Calculated properties

Formula, Space group, System, Functional, Remark, Result, experiment
ordered Ba0.75Ca0.25, P4/mmm, same cell size and shape as Ba3Sr, DFT (PBEsol), "doubtful: the average over energy may be far from the value at the Fermi level itself, and can even change the other way", density of states within about 0.2 eV of the Fermi energy 1.514 states/eV per atom, -
Ti2SSeTe2, Pm, -, rVV10, -, density of states within about 0.2 eV of the Fermi energy 0.448 states/eV per atom, -
hafnium triselenide, P21/m, -0.5% isotropic strain within the (001) plane, rVV10, -, energy relative to the unstrained structure 0.507 meV per atom; average in-plane stress (σxx + σyy)/2 (tensile > 0) -0.610 GPa, -
ordered GeS0.4Se0.4Te0.2, R3m, -, DFT (PBEsol), without LO-TO splitting, top zone-centre optical mode 248 cm⁻¹, -
lithium orthotantalate, C2/m, -, HISS, -, volume 9.3 Å^3/atom, Li3TaO4 (C2/c): volume 9.39 Å³/atom (diffraction)
FrAu2CuSe2, C2/m, -, r2SCAN+D3(BJ), doubtful: it includes the strain energy of another functional's geometry, ΔEf -0.45 eV/atom, -
Fr4SeS5, Cm, -, DFT (PBEsol), -, volume 34.9 Å^3/atom, -
Ba2MgS2Br2, I4/mmm, -2% isotropic strain within the (100) plane, HSE06+BSE, -, Eb (lowest direct exciton) 0.476 eV; n(589 nm) with excitonic effects 2.189, -